First-principles data

Compound	Space group	Case	Method	Result	observed
Lu₈Nb₈O₃₁	P1, no. 1	-	r2SCAN	high-frequency dielectric constant ε_∞ (r2SCAN) 5.05	-
CsNb₂Sb₂	P-3m1, no. 164	-	r2SCAN+rVV10	K_0 31 GPa	-
Gd3SiO5N	Cmc21	-	r2SCAN+U ΔSCF, scaled to measurement	estimated lowest 4f→5d absorption energy of Ce³⁺ 2.56 eV	-
Zn₂Sn₂As₃N	C2, no. 5	-	HSE06	magnetization M 0.00 μB per atom	-
Y₄Hf₃O₁₂	P-1, no. 2	-	r2SCAN	ρ 7.20 g/cm³; decomposition energy (negative if stable) -16 meV atom⁻¹; atomisation energy per atom 7.54 eV/atom	-
LaY₄Pd₁₄	P-1, no. 2	-	r2SCAN	magnetization M 0.00 μB per atom	-
SiBAsO₆	P2₁2₁2₁, no. 19	-	HSE06	calculated electronic band gap 6.75 eV	-
Sc₃ZrC₂NHF	R3m, no. 160	-	r2SCAN	volume 11.9 Å³ per atom	-
(H₃O)₃Cd₃(HCl)₃I₆ClF₂	Cm, no. 8	-	r2SCAN	magnetization M 0.00 μB per atom	-
Zn₅BeGa₂Al₁₀O₂₄	C2, no. 5	carriers: electrons	HSE06 with spin-orbit coupling where it matters, at 300 K	electron density-of-states effective mass (HSE06) 0.40 m₀	-
CsK3Si2As4	C2/m	-	r2SCAN+rVV10	ρ 3.29 g/cm³; atomisation energy per atom 3.13 eV/atom	-
NiBeZn	I4mm, no. 107	-	r2SCAN	volume 10.4 Å³ per atom	-
cubic LaAlO₃	Pm-3m, no. 221	-	r2SCAN	ρ 6.54 g/cm³; decomposition energy (negative if stable) -67 meV atom⁻¹; atomisation energy per atom 6.82 eV/atom	LaAlO3 (rhombohedral perovskite, R-3c): density 6.51 g/cm³
AlSb	P6₃mc, no. 186	-	HSE06	calculated E_g (direct) 1.81 eV; calculated band gap with SOC 1.50 eV	AlSb (phase not stated): band gap 1.6 eV (indirect, conduction minimum at X); AlSb (zincblende, F-43m): smallest direct gap 2.32 eV (77 K, optical)
Ge₄Se₃S	R3m, no. 160	-	r2SCAN+rVV10	shear modulus 26 GPa; Young's modulus E 64 GPa	-
Zn₄Ge₅P₆Te	F-43m, no. 216	-	r2SCAN	K_0 75 GPa	-
InGa3Te4	P3m1	-	r2SCAN+rVV10	formation energy -0.40 eV/atom	-
Zr₃Al₂N	P4₁32, no. 213	Heᵢ	r2SCAN	He binding energy (one added atom) -3.05 eV; ΔV on adding one He atom 7.1 Å^3; change in total cell magnetisation on addition of one helium atom -1.19 Bohr magnetons	-
Na₃YIn₂S₆	C2/m, no. 12	(131) surface plane, atoms: as cut, against: water	r2SCAN	semilocal ionization energy 5.40 eV; electron affinity E_ea calculated with a semilocal XC functional 2.85 eV	-
ZrNbGaGe₃	C2, no. 5	(130) surface plane	r2SCAN	surface energy per unit area 1.48 J/m^2	-
GeAs₂O₇	P-1, no. 2	-	r2SCAN+rVV10	ρ 4.32 g/cm³; decomposition energy (negative if stable) 8 meV atom⁻¹; atomisation energy per atom 4.46 eV/atom	-
C49 TiSi₂	-	(111) surface plane	r2SCAN	WF 4.32 eV	TiSi2 (Fddd): work function 3.95 eV
GaGeSe	R-3m	-	r2SCAN+rVV10	shear modulus 24 GPa; Young's modulus E 60 GPa	-
2H-SiC	-	B_C	the study of a defect (r2SCAN+rVV10, against HSE06's band edges)	defect formation enthalpy at mid-gap E_F under the growth conditions most favourable to the defect 1.31 eV	-
hexagonal close-packed Rh	-	-	r2SCAN	volume 13.8 Å³ per atom	Rh (Fm-3m): volume 13.75 Å³/atom (diffraction)
Mg₃BeGa₈Te₁₆	P-4, no. 81	-	r2SCAN	shear modulus 19 GPa; Young's modulus E 47 GPa	-
Ba₄Bi₃ReO₁₂	R3c, no. 161	-	r2SCAN	ρ 7.34 g/cm³; decomposition energy (negative if stable) 78 meV atom⁻¹; atomisation energy per atom 4.96 eV/atom	-
Fe4GaSb	P3m1	-	r2SCAN	magnetization M 1.61 μB per atom	-
LiYMgBN₃	P3m1, no. 156	-	r2SCAN	magnetization M 0.00 μB per atom	-
Ti5Re3Ru	I4mm	-	r2SCAN	ρ 10.93 g/cm³; decomposition energy (negative if stable) 36 meV atom⁻¹; atomisation energy per atom 6.30 eV/atom; density of states at the Fermi level 0.63 per eV per atom	-
Nb₄BS₄	I4/mcm, no. 140	(100) surface plane	r2SCAN	surface energy per unit area 0.01 J/m^2	-
HfN	P6₃/mmc, no. 194	-	r2SCAN	volume 11.6 Å³ per atom	HfN (Fm-3m): volume 11.53 Å³/atom (diffraction)